At the GGA-PBEsol level, tetragonal spinel ZnV2O4 (+2% biaxial strain in the (100) plane) shows a cell parameter along the c axis of 8.562 Å, a theoretical density of 5.238 g/cm^3, a mean nearest-neighbour (NN) spacing of 1.969 Å, a distance from vanadium to the closest atom in its first coordination shell of 1.999 Å, a longest V bond length in the first coordination shell of 2.040 Å and a strain component in the direction normal to (100) of -1.834 %. Experimentally, unstrained ZnV2O4 (I41/amd) has a = 5.953, c = 8.374 Å (1.8 K, neutron powder diffraction). Experimentally, unstrained ZnV2O4 (spinel, Fd-3m) has a density of 5.17 g/cm³ (X-ray density).

At the HSE level, cadmium diarsenide (space group I4122) (+0.8% biaxial strain in the (100) plane) shows a cell parameter along the c axis of 4.739 Å, a theoretical density of 5.672 g/cm^3, a mean nearest-neighbour (NN) spacing of 2.532 Å, a distance from arsenic to the closest atom in its first coordination shell of 2.433 Å, a longest As bond length in the first coordination shell of 2.736 Å and a strain component in the direction normal to (100) of -1.006 %. In experiments on unstrained CdAs2 (tetragonal, I4122), a = 7.95, c = 4.68 Å and the density is 5.88 g/cm³.

At the r²SCAN level, the Zr-V-Cu-Ga compound ZrVCu2Ga4 (space group P4mm) (+3% uniaxial strain along [100]) shows a cell parameter along the c axis of 8.335 Å, a theoretical density of 7.416 g/cm^3, a mean nearest-neighbour (NN) spacing of 2.599 Å, a distance from vanadium to the closest atom in its first coordination shell of 2.608 Å, a longest V bond length in the first coordination shell of 2.825 Å and a mean lateral strain ε_lat of -0.885 %.

At the r2SCAN+D3(BJ) level, Fe8S4TeSe3 (space group I4mm) (+1.2% uniaxial strain along [100]) shows a cell parameter along the c axis of 10.59 Å, a theoretical density of 5.590 g/cm^3, a mean nearest-neighbour (NN) spacing of 2.180 Å, a distance from iron to the closest atom in its first coordination shell of 2.125 Å, a longest Fe bond length in the first coordination shell of 2.600 Å and a mean lateral strain ε_lat of -0.459 %.

According to GGA-PBEsol, uranium iron arsenide (UFeAs2) (space group P4/nmm) (+1% uniaxial strain along [100]) has a cell parameter along the c axis of 8.574 Å, a theoretical density of 11.07 g/cm^3, a mean nearest-neighbour (NN) spacing of 2.601 Å, a distance from arsenic to the closest atom in its first coordination shell of 2.385 Å, a longest As bond length in the first coordination shell of 2.966 Å and a mean lateral strain ε_lat of -0.339 %.

At the r²SCAN level, hafnium molybdenum nitride (HfMoN2) (space group P-6m2) (-2.25% biaxial strain in the (10-10) plane) shows a cell parameter along the c axis of 9.993 Å, a theoretical density of 11.57 g/cm^3, a mean nearest-neighbour (NN) spacing of 2.172 Å, a distance from nitrogen to the closest atom in its first coordination shell of 2.121 Å, a longest N bond length in the first coordination shell of 2.369 Å and a strain component in the direction normal to (10-10) of 2.880 %.

According to r²SCAN, D019 trititanium aluminide (-1.2% biaxial strain in the (10-10) plane) has a cell parameter along the c axis of 4.575 Å, a theoretical density of 4.340 g/cm^3, a mean nearest-neighbour (NN) spacing of 2.794 Å, a distance from aluminum to the closest atom in its first coordination shell of 2.794 Å, a longest Al bond length in the first coordination shell of 2.894 Å and a strain component in the direction normal to (10-10) of 0.991 %. As measured, unstrained Ti3Al (DO19, P63/mmc) has a = 5.77, c = 4.62 Å. As measured, unstrained Ti3Al (P63/mmc) has a density of 4.2 g/cm³.

At the r²SCAN level, scandium iron vanadium oxide (Sc2FeVO6) (space group R3) (-0.8% biaxial strain in the (0001) plane) (remark: doubtful: the run may have ended in a false, metastable or unconverged electronic or spin state) shows a cell parameter along the c axis of 13.99 Å, a theoretical density of 4.532 g/cm^3, a mean nearest-neighbour (NN) spacing of 1.978 Å, a distance from oxygen to the closest atom in its first coordination shell of 1.953 Å, a longest O bond length in the first coordination shell of 2.180 Å and a strain component in the direction normal to (0001) of 0.277 %.

At the r²SCAN level, zinc diphosphide (space group R3m) (-1% biaxial strain in the (11-20) plane) shows a cell parameter along the c axis of 14.77 Å, a theoretical density of 4.491 g/cm^3, a mean nearest-neighbour (NN) spacing of 2.408 Å, a distance from zinc to the closest atom in its first coordination shell of 2.580 Å, a longest Zn bond length in the first coordination shell of 2.677 Å and a strain component in the direction normal to (11-20) of 0.867 %. Experimentally, unstrained ZnP2 (phase not stated) has a density of 3.51 g/cm³.

According to HSE, rubidium potassium zinc phosphide (Rb2K2ZnP2) (space group R-3m) (+3.6% uniaxial strain along [1-100]) has a cell parameter along the c axis of 26.02 Å, a theoretical density of 2.383 g/cm^3, a mean nearest-neighbour (NN) spacing of 2.860 Å, a distance from zinc to the closest atom in its first coordination shell of 2.216 Å, a longest Zn bond length in the first coordination shell of 2.216 Å and a mean lateral strain ε_lat of -0.786 %.

At the HSE06+D3 level, In2GaSe2S (space group P3m1) (at 1 GPa) shows a cell parameter along the c axis of 24.39 Å.

At the r²SCAN level, indium gallium arsenide (InGaAs2) (space group R-3m) (+0.75% biaxial strain in the (11-20) plane) shows a cell parameter along the c axis of 19.24 Å, a theoretical density of 6.588 g/cm^3, a mean nearest-neighbour (NN) spacing of 2.712 Å, a distance from arsenic to the closest atom in its first coordination shell of 2.669 Å, a longest As bond length in the first coordination shell of 2.846 Å and a strain component in the direction normal to (11-20) of -0.730 %.